Formula, Symmetry, Case, Method, Remark, Result, expt.
6H-perovskite Ru₂CaBa₃O₉, -, -, r2SCAN, not the ground state, lattice constant a 5.913 Å; lattice constant c 14.31 Å, "a = 5.9, c = 14.57 Å (diffraction)"
cubic AlCoMn₂, "F4̄3m, no. 216", "Ru on the Co site, sublattice concentration 1/8", r2SCAN, -, lattice constant a 5.927 Å; mean distance from the doped site to its 8 nearest neighbours 2.617 Å; change in volume per atom 1.067 %, -
monoclinic Ti₃SnO₇, "P2₁/m, no. 11", "Pb on the Sn site, sublattice concentration 1/4", HSE06, -, lattice constant a 6.561 Å; lattice constant b 3.775 Å; lattice constant c 10.74 Å; mean distance from the doped site to its 5 nearest neighbours 2.511 Å; change in volume per atom 0.347 %, -
tetragonal AgLa₂LiO₂Se₂, "P4̄m2, no. 115", -, HSE06, -, lattice constant a 4.107 Å; lattice constant c 9.252 Å; density 6.200 g/cm³; mean distance to the nearest neighbour 2.523 Å; mean distance from Ag to its 8 nearest neighbours 2.786 Å, -
orthorhombic Ti₂CaO₄, "Cmcm, no. 63", -, r2SCAN, -, lattice constant a 3.071 Å; lattice constant b 9.703 Å; lattice constant c 10.03 Å, "a = 3.136, b = 9.727, c = 9.976 Å (diffraction, on the paper's own axes)"
monoclinic ZrLi₂Na₂O₄, "C2/m, no. 12", -, HSE06, -, lattice constant a 11.01 Å; lattice constant b 3.223 Å; lattice constant c 7.761 Å; density 3.284 g/cm³; mean distance to the nearest neighbour 2.049 Å; β of the conventional cell 127.8 °, -
triclinic In₃S₄, "P1̄, no. 2", "Se on the S site (5-fold site), sublattice concentration 1/20", r2SCAN, -, lattice constant a 3.844 Å; lattice constant b 6.570 Å; lattice constant c 7.306 Å; mean distance from the doped site to its 5 nearest neighbours 2.818 Å; change in volume per atom 0.881 %, -
trigonal NbTaTi, "P3m1, no. 156", -, r2SCAN, -, lattice constant a 4.638 Å; lattice constant c 2.849 Å, -
rhombohedral Ir₂La₃, "R3̄, no. 148", "Sr on the La site (10-fold site), x_Sr = 11.1%", r2SCAN, -, lattice constant a 9.006 Å; lattice constant c 17.28 Å; mean distance from the doped site to its 10 nearest neighbours 3.344 Å; change in volume per atom 0.731 %, -
trigonal Sn₂SrSe₃, "P3̄m1, no. 164", -, r2SCAN, -, lattice constant a 4.337 Å; lattice constant c 10.63 Å, -
orthorhombic Al₂Zr₅Sb, "Fmmm, no. 69", "Bi on the Sb site, sublattice concentration 1/4", r2SCAN, -, lattice constant a 10.40 Å; lattice constant b 10.40 Å; lattice constant c 12.61 Å; mean distance from the doped site to its 10 nearest neighbours 3.083 Å; change in volume per atom 0.517 %, -
trigonal Ir₃HfB₄, "P3̄, no. 147", -, r2SCAN, -, lattice constant a 7.581 Å; lattice constant c 3.507 Å, -
Ga3Al3As4Sb2, Pmm2, -, r2SCAN, -, lattice constant a 4.130 Å; lattice constant b 4.131 Å; lattice constant c 17.47 Å, -
Ti3VO8, Immm, -, r2SCAN, -, lattice constant a 5.908 Å; lattice constant b 6.435 Å; lattice constant c 6.468 Å; density 4.356 g/cm³; mean distance to the nearest neighbour 1.932 Å; shortest distance between two atoms 1.913 Å, -
scheelite-type CaMoO4, I41/a, "Sr substituting for Ca, 10% Sr", HSE06, -, lattice constant a 5.259 Å; lattice constant c 11.52 Å; mean distance from the doped site to its 8 nearest neighbours 2.552 Å; change in volume per atom 1.256 %, -
A15 NiV₃, -, "Pb on the Ni site, sublattice concentration 1/8", r2SCAN, -, lattice constant a 4.685 Å; mean distance from the doped site to its 12 nearest neighbours 2.730 Å; change in volume per atom 3.263 %, -